Calculations on B4N3P (P3m1) with GGA-PBEsol (remark: without LO-TO splitting) yield an ω_max(Γ) of 1121 cm-1. Calculations on magnesium metasilicate post-perovskite (Cmcm) (-1% strain applied along the [010] axis) with r2SCAN meta-GGA (remark: without LO-TO splitting) yield an ω_max(Γ) of 829 cm-1. In the lab, unstrained MgSiO3 (R-3) shows a highest zone-centre phonon of 802 cm⁻¹ (powder, 293 K, Raman spectroscopy). With PET-MAD-S 1.6 (machine-learned potential), we obtain for Cs2RbWCl6 (Fm-3m) (remark: without LO-TO splitting) an ω_max(Γ) of 340 cm-1. Calculations on ZrAl2Si (Cmcm) with GGA-PBEsol (remark: without LO-TO splitting) yield an ω_max(Γ) of 383 cm-1. Calculations on K2BeGeTe4 (I-4) with r2SCAN meta-GGA (remark: without LO-TO splitting) yield an ω_max(Γ) of 436 cm-1. With r2SCAN meta-GGA, we obtain for Ca5S4Se (C2/m) (remark: without LO-TO splitting) an ω_max(Γ) of 280 cm-1. With GGA-PBEsol, we obtain for CsRbThPbS4 (P2/m) (remark: without LO-TO splitting) an ω_max(Γ) of 286 cm-1. With GGA-PBEsol, we obtain for Fe4Ga3 (I4/mmm) (lattice parameters set to Fe4Al3 values) (remark: without LO-TO splitting) an ω_max(Γ) of 284 cm-1. Calculations on V3Al4 (Immm) with GGA-PBEsol (remark: without LO-TO splitting) yield an ω_max(Γ) of 430 cm-1. Calculations on Fe7Al2 (P-3m1) (ε_biax = +1.2% in the (0001) plane) with EAM (force field) (remark: without LO-TO splitting) yield an ω_max(Γ) of 335 cm-1. With HSE06 hybrid DFT, we obtain for Ga6AlAsSb6 (Imm2) (-0.5% strain applied along the [100] axis) (remark: without LO-TO splitting) an ω_max(Γ) of 331 cm-1. Calculations on Sn4S2SeTe (C2/m) with PET-OMat-S (machine-learned potential) (remark: without LO-TO splitting) yield an ω_max(Γ) of 162 cm-1. Calculations on PbSe2 (Pa-3) (-1.2% biaxial strain in the (111) plane) with GFN1-xTB (tight binding) (remark: without LO-TO splitting) yield an ω_max(Γ) of 295 cm-1. With GGA-PBEsol, we obtain for Cd2YAsO6 (R3) (remark: without LO-TO splitting) an ω_max(Γ) of 716 cm-1. Calculations on LiCa2PSe (P4/mmm) (ε_biax = -3% in the (001) plane) with r2SCAN meta-GGA (remark: without LO-TO splitting) yield an ω_max(Γ) of 704 cm-1. Calculations on BaIr2Sb2 (I4/mmm) with GGA-PBEsol (remark: without LO-TO splitting) yield an ω_max(Γ) of 203 cm-1.